DFT results

MS2 predicts that NaIn (space group Fd-3m) has a density of states within about 0.2 eV of the Fermi level of 0.245 states/eV per atom and a mean Fermi velocity of 7.452 10⁵ m/s.
DFT-PBE predicts that LaHg2 (space group P6/mmm) (-1% biaxial strain in the (0001) plane) has a density of states within about 0.2 eV of the Fermi level of 0.801 states/eV per atom, a mean Fermi velocity of 4.816 10⁵ m/s, an energy relative to the unstrained cell of 2.030 meV/atom and a mean in-plane stress, positive in tension of -1.158 GPa.
DFT-PBEsol gives MnP-type PdSi ((010) biaxial strain, ε = +4.5%) a density of states within about 0.2 eV of the Fermi level of 0.301 states/eV per atom, an energy relative to the unstrained cell of 17.38 meV/atom and a mean in-plane stress, positive in tension of 4.702 GPa.
revPBE gives AuInSn (space group #156) a density of states within about 0.2 eV of the Fermi level of 0.420 states/eV per atom and a mean Fermi velocity of 10.46 10⁵ m/s.
DFT-PBEsol predicts that Sr2CeWS6 (space group #123) (remark: doubtful) has a density of states within about 0.2 eV of the Fermi level of 0.471 states/eV per atom and a largest spin moment on one atom of 0.304 μB.
DFT-r2SCAN predicts that D03 Fe3Ga (space group #225) has a density of states within about 0.2 eV of the Fermi level of 0.921 states/eV per atom, a mean Fermi velocity of 3.006 10⁵ m/s, a spin polarisation near the Fermi level of -62.78 % and a largest spin moment on one atom of 2.515 μB. In experiments on Fe3Ga (Fm-3m), the ordered moment is 1.7 μB (for Fe).
DFT-PBE gives MnFeNi6 (space group #123) a density of states within about 0.2 eV of the Fermi level of 0.716 states/eV per atom, a spin polarisation near the Fermi level of -43.35 % and a largest spin moment on one atom of 3.345 μB.
DFT-r2SCAN predicts that rutile WO2 (space group #136) has a density of states within about 0.2 eV of the Fermi level of 0.254 states/eV per atom.
DFT-PBE gives Fe6PtAu (space group P4/mmm) (+1.5% uniaxial strain along [110]) a density of states within about 0.2 eV of the Fermi level of 0.968 states/eV per atom, a spin polarisation near the Fermi level of -68.96 % and a largest spin moment on one atom of 2.708 μB.
DFT-PBEsol gives a sheet of VSn2S6 (+1% biaxial strain in its plane) (remark: doubtful) a density of states within about 0.2 eV of the Fermi level of 0.427 states/eV per atom, an energy relative to the unstrained cell of 1.978 meV/atom and a mean in-plane stress, positive in tension of 0.853 N/m.
revTPSS gives YRe2SiC (space group Cmcm) a density of states within about 0.2 eV of the Fermi level of 0.444 states/eV per atom.
DFT-PBE gives Ti4C3N (space group #166) (in the Hf4C3N lattice) a density of states within about 0.2 eV of the Fermi level of 0.241 states/eV per atom.